DFT results

| crystal | symmetry | case | method | remark | result | measured |
|---|---|---|---|---|---|---|
| hexagonal close-packed Al | - | (0001) in-plane biaxial strain of -2.4% | DFT-PBE | - | lowest q = 0 optical phonon frequency ν_opt (minus sign if imaginary) 131.9 cm⁻¹ | - |
| YPtSb | F-43m | - | CHGNet 0.3.0 (machine-learned potential) | - | lowest q = 0 optical phonon frequency ν_opt (minus sign if imaginary) 98.70 cm⁻¹ | - |
| ordered Mg0.5Cd0.5Se0.25Te0.75 | Cm, No. 8 | -1.6% [001] uniaxial strain | DFT-r2SCAN | - | E(ε) − E(0) 1.061 meV atom⁻¹; uniaxial stress (+ tensile, − compressive) -0.609 GPa | - |
| TiSnO4 | Cmmm, No. 65 | - | DFT-PBE | - | density ρ 5.503 g/cm³; mean nearest-neighbour distance 2.001 Å; a-axis lattice constant 6.695 Å; lattice constant b 6.719 Å; c 3.093 Å; average of the 6 shortest interatomic distances from the Ti site 1.989 Å | - |
| ordered Ge0.5Si0.5O2 | Cmmm, No. 65 | (001) in-plane biaxial strain of +1.5% | PET-OMAD-S+D3(BJ) (machine-learned potential) | - | volume per atom 8.7 Å3/atom | - |
| MnFePtNi | Pmmm, No. 47 | - | DFT-PBEsol | not the ground state | a-axis lattice constant 3.620 Å; lattice constant b 3.624 Å; c 3.676 Å; density ρ 12.55 g/cm³; mean nearest-neighbour distance 2.561 Å | - |
| PdNiAg2 | Pmmm, No. 47 | (010) in-plane biaxial strain of +1.6% | DFT-PBE | - | electronic density of states near the Fermi level (within about 0.2 eV) 1.000 states/eV per atom; spin polarization ratio near the Fermi energy -59.22 %; largest on-site spin moment 0.446 μB; E(ε) − E(0) 2.226 meV atom⁻¹; half-trace of the in-plane stress tensor (compression negative) 1.241 GPa | - |
| Ti3GaN4 | Pm-3m, No. 221 | - | GFN1-xTB (tight binding) | - | lowest q = 0 optical phonon frequency ν_opt (minus sign if imaginary) 163.2 cm⁻¹ | - |
| TaNbN2 | P-6 | - | PET-OMat-S (machine-learned potential) | - | C44 178.2 GPa; Poisson's ratio (Voigt–Reuss–Hill average) 0.266; vL (polycrystal) 7.024 km s⁻¹; polycrystalline transverse sound velocity 3.966 km s⁻¹; θD^el 579.9 K | - |
| PtNi2Cu4 | R3m, No. 160 | - | PET-OMat-S (machine-learned potential) | - | G_VRH 70.37 GPa; Young's modulus E in the Hill approximation 186.1 GPa; C11 304.0 GPa; C12 121.4 GPa; C13 108.8 GPa; C33 287.1 GPa | - |
| wurtzite AlSb | P63mc | - | MACE-MPA-0+D3(BJ) (machine-learned potential) | - | C44 22.42 GPa; Poisson's ratio (Voigt–Reuss–Hill average) 0.318; empirical-model Hv 3.693 GPa; vL (polycrystal) 4.634 km s⁻¹; polycrystalline transverse sound velocity 2.393 km s⁻¹; θD^el 259.9 K | AlSb (F-43m): Poisson's ratio 0.26 (polycrystal, 298 K), Knoop hardness 4 GPa, longitudinal speed of sound 4.91 km/s, transverse speed of sound 2.84 km/s, Debye temperature 292 K (referred to 0 K) |
| VC | Fm-3m | on the lattice of TaC | DFT-PBE | - | density of states at the Fermi level 0.804 states/eV per atom; average vF 3.571 10⁵ m/s; largest on-site spin moment 0.001 μB | - |
| TaW3N4 | Amm2, No. 38 | (001) in-plane biaxial strain of +2% | BLYP | - | electronic density of states near the Fermi level (within about 0.2 eV) 0.527 states/eV per atom; E(ε) − E(0) 18.20 meV atom⁻¹; half-trace of the in-plane stress tensor (compression negative) 12.50 GPa | - |
| MoW2S9 | Cmmm, No. 65 | pressurized to 4 GPa | DFT-PBE | - | electronic density of states near the Fermi level (within about 0.4 eV) 0.634 states/eV per atom | - |
| CaZn3O4 | Amm2, No. 38 | - | DFT-PBEsol | doubtful | hole effective mass (harmonic mean over directions) 0.736 mₑ | - |
| Hg2Sb2Te5 | P-3m1, No. 164 | P-3m1 chemical order, 43% hetero-pairs | DFT-r2SCAN | doubtful: it includes the strain energy of another functional's geometry | relative energy vs. the P-3m1 ordering with 29% heteroatomic pairs 32.85 meV atom⁻¹ | - |
| ordered Ge0.75Si0.25 | P-4m2, No. 115 | - | DFT-r2SCAN | - | G_VRH 59.13 GPa; Young's modulus E in the Hill approximation 140.8 GPa; C11 164.0 GPa; C12 19.88 GPa; C13 45.26 GPa | - |
| GeWO5 | I4mm, No. 107 | pressurized to 4 GPa | GLLB-SC | - | calculated bandgap 3.72 eV | - |
| NbV4C3 | P63/mmc | at 5 GPa | DFT-r2SCAN | - | electronic density of states near the Fermi level (within about 0.4 eV) 0.592 states/eV per atom | - |
| FeCuB | Fdd2, No. 43 | - | DFT-PBE | - | enthalpy of formation -0.01 eV per atom | - |
| In3Ge | Fm-3m, No. 225 | - | DFT-PBEsol | - | volume per atom 23.8 Å3/atom | - |
| beta-PbO2 | P42/mnm, No. 136 | -2% [001] uniaxial strain | SevenNet-l3i5 (machine-learned potential) | - | lowest q = 0 optical phonon frequency ν_opt (minus sign if imaginary) 59.79 cm⁻¹ | - |
| CaPbTi2O6 | Pmm2, No. 25 | - | SevenNet-l3i5 (machine-learned potential) | doubtful: it relaxed to a cell whose proportions differ from the given one's by over 8% | G_VRH 34.62 GPa; Young's modulus E in the Hill approximation 88.30 GPa; Poisson's ratio (Voigt–Reuss–Hill average) 0.275; vL (polycrystal) 4.571 km s⁻¹; polycrystalline transverse sound velocity 2.545 km s⁻¹; θD^el 353.1 K | - |
| AgCuAu2Sn2 | Immm, No. 71 | +1.5% [001] uniaxial strain | DFT-r2SCAN | - | electronic density of states near the Fermi level (within about 0.2 eV) 0.340 states/eV per atom | - |
| Co2Ge | Pnma, No. 62 | (010) in-plane biaxial strain of -1% | DFT-PBEsol | - | magnetization M 0.27 Bohr magnetons per atom | - |
| TiTaSiGe | Pmmn | +2.4% biaxial strain in the (100) plane | DFT-r2SCAN | - | volume per atom 16.1 Å3/atom | - |
| zinc-blende Sn0.5Si0.5 | - | - | GW (G0W0 from PBE) | - | calculated Eg (direct) 1.258 eV | - |
| In2CrF4 | I4/mmm, No. 139 | - | r2SCAN+rVV10 | - | enthalpy of formation -2.12 eV per atom | - |
| 15R-SiC | - | - | revTPSS | - | hole effective mass (harmonic mean over directions) 0.610 mₑ | SiC (6H, P63mc): hole mass 1 m_e |
| rock-salt InSb | Fm-3m | +0.5% biaxial strain in the (001) plane | DFT-PBEsol | without LO-TO splitting | top zone-centre optical mode 112 cm⁻¹ | unstrained InSb (zinc blende, F-43m): highest zone-centre phonon 180 cm⁻¹ (Raman spectroscopy) |
| ordered W0.5Mo0.5Co3 | P-6m2, No. 187 | +2% [11-20] uniaxial strain | TPSS | - | electronic density of states near the Fermi level (within about 0.2 eV) 0.647 states/eV per atom; spin polarization ratio near the Fermi energy -20.01 %; largest on-site spin moment 0.424 μB | - |
| FeNbO4 | Cmmm | -1% biaxial strain in the (001) plane | CHGNet 0.3.0 (machine-learned potential) | not the ground state | volume per atom 11.4 Å3/atom | unstrained FeNbO4 (P2/c): volume 10.82 Å³/atom (diffraction) |